Computed values

Within PET-OMat-S (machine-learned potential), tetragonal KLiCu2Br6 (space group I-4m2) (1.5 GPa) is found to have a volume per atom of 26.2 Å3/atom.

Within mBJ, trigonal Na6S5O (space group P31m) ((0001) plane strained biaxially by +2.4%) is found to have a conduction-band effective mass of 0.42 mₑ.

RbVCl3 (space group P63/mmc) was studied in r²SCAN, where its volume per atom equals 26.4 Å3/atom. In experiments on it, the volume is 25.77 Å³/atom (diffraction).

Within r²SCAN, MnP-type nickel germanide is found to have a mean density of states in a window of roughly ±0.2 eV centred on EF of 0.297 states/eV per atom.

orthorhombic Ta2V2GeSi7 (space group Imm2) was studied in r²SCAN, where its volume per atom equals 13.9 Å3/atom.

Within PW91, InTe (space group C2/m) (remark: doubtful: the gap is so narrow that the bands may be crossed or inverted) is found to have a theoretical min. direct gap of 0.211 eV. When InTe (I4/mcm) is measured, the band gap is 0.22 eV (polycrystal, optical absorption).

Within r2SCANh, rhombohedral BiSc3O6 (space group R3) is found to have a theoretical band-gap energy of 4.10 eV.

TaNb3N4 (space group P-6m2) was studied in GGA-PBE, where its unit-cell edge length a equals 2.958 Å, its length of lattice vector c equals 11.55 Å, its ρ_calc equals 9.789 g/cm³, its nearest-neighbor distance averaged over all atoms equals 2.234 Å, its shortest bond length from Ta to its first coordination sphere equals 2.232 Å and its longest Ta bond length in the first coordination shell equals 2.232 Å.

Within GGA-PBE, tetragonal NaLaZr2O6 (space group I-42m) ((001) plane strained biaxially by -3%) is found to have a directional harmonic mean hole mass ⟨1/mh*⟩⁻¹ of 1.186 mₑ, a strain-induced change in total energy of 22.65 meV per atom and an average in-plane normal stress (+ tensile, − compressive) of -8.876 GPa.

Within PW91, NaCl-type scandium monocarbide is found to have a theoretical band-gap energy of 0.00 eV. As measured, it has a band gap of 0 eV (a metal, no gap).

Within r²SCAN, tetragonal CaF2 (calcium fluoride) (space group P42/mnm) ((001) plane strained biaxially by +3.6%) is found to have a volume per atom of 16.7 Å3/atom. In the lab, unstrained CaF2 (Fm-3m) shows a volume of 13.59 Å³/atom (diffraction).

cubic Sr2InVO6 (space group Fm-3m) (shear strain of +0.75% between the [110] and [001] directions) was studied in PW91 (remark: doubtful), where its conduction-band effective mass equals 2.07 mₑ.

Within PET-OMAD-S+D3(BJ) (machine-learned potential), tetragonal Al2SbAs (space group P-4m2) (P222-type ordering) is found to have a volume per atom of 25.1 Å3/atom.

Within r2SCAN+D3(BJ), trigonal Al4TeSe2S (space group P3m1) (constrained to the Ga4TeSe2S lattice) is found to have a theoretical band-gap energy of 1.08 eV.

Within GGA-PBEsol, tetragonal KMgScN2 (space group P-4m2) ([001] axis strained by +2.4%, remaining dimensions unchanged) is found to have a theoretical band-gap energy of 1.47 eV.

Within WC, orthorhombic MgFe2O4 (magnesium ferrite) (space group Cmcm) is found to have a magnetic moment of 0.00 μ_B/atom. Experimentally, MgFe2O4 (spinel, Fd-3m) has a saturation moment per atom of 0.157 μB.

Within revPBE, rhombohedral BaCo2SbAsO8 (space group R3) is found to have a magnetic moment of 0.46 μ_B/atom.

Within Stillinger-Weber (force field), monoclinic Cd5HgS6 (space group Cm) ((001) plane strained biaxially by +1%) is found to have a strain-induced change in total energy of 2.053 meV per atom and an average in-plane normal stress (+ tensile, − compressive) of 1.306 GPa.

HgZnS2 (space group P3m1) (+1.6% uniaxial strain along [0001], other dimensions held) was studied in Stillinger-Weber (force field) (remark: without LO-TO splitting), where its ω_max(Γ) equals 438 cm-1.

orthorhombic TiTaNbMo3 (space group Cmm2) (shear strain of +2.25% between the [001] and [010] directions) was studied in r²SCAN, where its nearest-neighbor distance averaged over all atoms equals 2.723 Å, its shortest bond length from Ta to its first coordination sphere equals 2.746 Å and its longest Ta bond length in the first coordination shell equals 2.815 Å.

Within r²SCAN, orthorhombic Nb4CN3 (space group Cmmm) is found to have an E_form of -1.07 eV atom⁻¹.

Within GGA-PBEsol, orthorhombic Pb2TiSnO6 (space group Pmm2) ((001) plane strained biaxially by -1.2%) is found to have a longest O bond length in the first coordination shell of 2.225 Å and a strain perpendicular to the (001) plane of 2.000 %.

Cd4SSe2Te (space group Pmm2) (+1% uniaxial strain along [010]) was studied in GGA-PBEsol, where its volume per atom equals 28.8 Å3/atom.

Pb4Cd4S7Se (space group Cm) was studied in GGA-PBEsol, where its unit-cell edge length a equals 16.77 Å, its unit-cell parameter b equals 8.758 Å, its length of lattice vector c equals 6.162 Å, its ρ_calc equals 5.803 g/cm³, its nearest-neighbor distance averaged over all atoms equals 2.617 Å and its angle between the a and c axes of the conventional cell equals 90.17 °.

Within r²SCAN, tetragonal TaGeSi (space group I4mm) ((001) plane strained biaxially by -0.75%) is found to have a mean density of states in a window of roughly ±0.2 eV centred on EF of 0.261 states/eV per atom and a ⟨vF⟩ of 8.101 10⁵ m/s.

Within GGA-PBEsol, tetragonal Cu2InGaSe4 (space group I-4) (under uniaxial strain of +3% in the [001] direction) is found to have a strain-induced change in total energy of 2.787 meV per atom and a uniaxial tensile stress (negative in compression) of 1.392 GPa.

Within r²SCAN, cubic MoAu7 (space group Im-3m) is found to have a mean density of states in a window of roughly ±0.2 eV centred on EF of 0.345 states/eV per atom, a spin polarization ratio near the Fermi energy of 44.01 % and a highest spin magnetic moment among all atomic sites of 2.825 μ_B.

W2MoReTe8 (space group Pm) (-1.6% biaxial strain in the (001) plane) was studied in GGA-PBE, where its mean density of states in a window of roughly ±0.4 eV centred on EF equals 0.337 states/eV per atom.

A sheet of In3AlGa2Se6 (biaxial strain ε∥ = +2.4%) was studied in GGA-PBEsol, where its nearest-neighbor distance averaged over all atoms equals 2.567 Å, its thickness between the outermost atoms equals 5.015 Å, its shortest bond length from Se to its first coordination sphere equals 2.492 Å and its longest Se bond length in the first coordination shell equals 2.648 Å.

monoclinic Si7Ge4Sn3 (space group Cm) ((010) plane strained biaxially by +1.2%) was studied in PET-OMat-S (machine-learned potential), where its strain-induced change in total energy equals 2.896 meV per atom and its average in-plane normal stress (+ tensile, − compressive) equals 1.584 GPa.

Within r²SCAN, monoclinic W2Nb2GeSi7 (space group Pm) is found to have a theoretical band-gap energy of 0.00 eV.

Within r2SCAN+rVV10, trigonal SnGeSbGaSe5 (space group P3m1) (remark: doubtful: it includes the strain energy of another functional's geometry) is found to have an E_form of -0.31 eV atom⁻¹.